Computed values

* rock-salt TiC [Fm-3m], +2.4% biaxial strain in the (001) plane, other dimensions held: r2SCAN calculated band gap 0.0 eV
* tetragonal RuNiGe2 [P4/mmm]: PBEsol calculated band gap 0.0 eV
* 3R-CuGaO2, -1% equibiaxial strain in (0001): GLLB-SC calculated band gap 2.1 eV; vs experiment: unstrained CuGaO2 (R-3m): band gap = 2.55 eV (powder, optical absorption)
* tetragonal HfZrC2 [P4/mmm], in the HfTaC2 lattice: PBE calculated band gap 0.0 eV
* 2H-SiC [P63mc], at 20 GPa: GFN1-xTB (tight binding) calculated band gap 2.5 eV; vs experiment: SiC (2H, P63mc) at ambient pressure: band gap = 3.33 eV
* cubic InB3N4 [P-43m]: GW (G0W0@PBE) calculated band gap 4.6 eV
* Ca3PCl3 [Pm-3m], +1.5% biaxial strain in the (001) plane: r²SCAN+rVV10 calculated band gap 2.1 eV
* TiNiGe half-Heusler, at 6 GPa: r2SCAN calculated band gap 0.8 eV
* trigonal Ga2AlP2As [P3m1]: WC calculated band gap 1.4 eV
* LaAs [Fm-3m], on the lattice of LaP: SCAN calculated band gap 0.0 eV
* rock-salt BaSe [Fm-3m], at 2 GPa: HSE06@PBE calculated band gap 2.6 eV; vs experiment: BaSe (NaCl type, Fm-3m) at ambient pressure: band gap = 3.42 eV (single crystal, 2 K, indirect, X conduction band to Gamma valence band)
* cubic K8TeSe3 [Pm-3m]: PBE0@PBE calculated band gap 3.6 eV
* B1 CaO: PBE+D3 calculated band gap 3.7 eV; vs experiment: band gap = 7.09 eV (rock-salt)
* hexagonal TiTaAg2 [P-6m2]: LDA calculated band gap 0.0 eV
* tetragonal YRu2Si2 [I4/mmm]: r2SCAN calculated band gap 0.0 eV
* tetragonal GaAlAs2 [I-42d], in the GaAlP2 lattice: vdW-DF-cx calculated band gap 1.3 eV